Compound; Space group; System; Functional; Result; lab value
Te3SeO8; P-1; neutral missing O atom; r2SCAN+rVV10; change in total cell magnetization due to one vacancy 0.00 μB; -
HfTa2Se6; C2/m; -; rev-vdW-DF2; volume 22.7 Å^3/atom; -
hafnium nickel antimonide Hf5NiSb3; P6_3/mcm; -; r2SCAN meta-GGA; "crystal density 12.17 g/cm³; formation energy ΔE_cp relative to the most competing phases 11 meV atom⁻¹; atomisation energy per atom 5.48 eV/atom; electronic DOS g(E_F) 0.60 per eV per atom"; -
strontium hafnium tin oxide Sr4HfSn5O16; Cm; -; r2SCANh; E_f -2.42 eV/atom; -
HgGa4Sb4Te; R3m; (11-20) facet; r2SCAN+rVV10; "EA (semi-local DFT) 4.45 eV; semi-local DFT ionization potential (IP) 4.67 eV"; -
Ti2FeRu4RhB2; P4/mbm; (310) surface; r2SCAN meta-GGA; E_surf 2.69 J/m2; -
NbTeSe; R3m; -; r2SCAN+rVV10; "crystal density 6.67 g/cm³; formation energy ΔE_cp relative to the most competing phases 16 meV atom⁻¹; atomisation energy per atom 4.76 eV/atom; electronic DOS g(E_F) 0.40 per eV per atom"; -
calcium ferrite-type MgAl2O4; Pnma; -; r2SCAN meta-GGA; E_f -3.16 eV/atom; MgAl2O4 (spinel, Fd-3m): formation enthalpy -2300.3 kJ/mol (298 K, internally consistent dataset, optimised value)
GdO(NO2); Cmme; -; r2SCAN+rVV10; "crystal density 5.28 g/cm³; formation energy ΔE_cp relative to the most competing phases 163 meV atom⁻¹; atomisation energy per atom 5.43 eV/atom"; -
Mn2Ge; P63/mmc; -; r2SCAN meta-GGA; E_f -0.15 eV/atom; -
neodymium yttrium telluride NdYTe2; R3m; -; r2SCAN+rVV10; "crystal density 6.66 g/cm³; formation energy ΔE_cp relative to the most competing phases -10 meV atom⁻¹; electronic DOS g(E_F) 0.28 per eV per atom"; -
Ag2HgSiTeS3; Cm; (110) surface; r2SCAN+rVV10; E_surf 0.43 J/m2; -
W3Re intermetallic; Fm-3m; (110) facet; DFT (PBEsol); E_vac − E_F 4.98 eV; -
MnFeAs; P-62m; -; r2SCAN meta-GGA; volume 14.2 Å^3/atom; volume 13.38 Å³/atom (diffraction)
SbSe2; C2/m; (001) surface; RPBE; RPBE ΔE_ads(*H) 0.77 eV; -
bismuth sulfide Bi3S4; R-3m; (0001) facet; r2SCAN+rVV10; E_vac − E_F 4.84 eV; -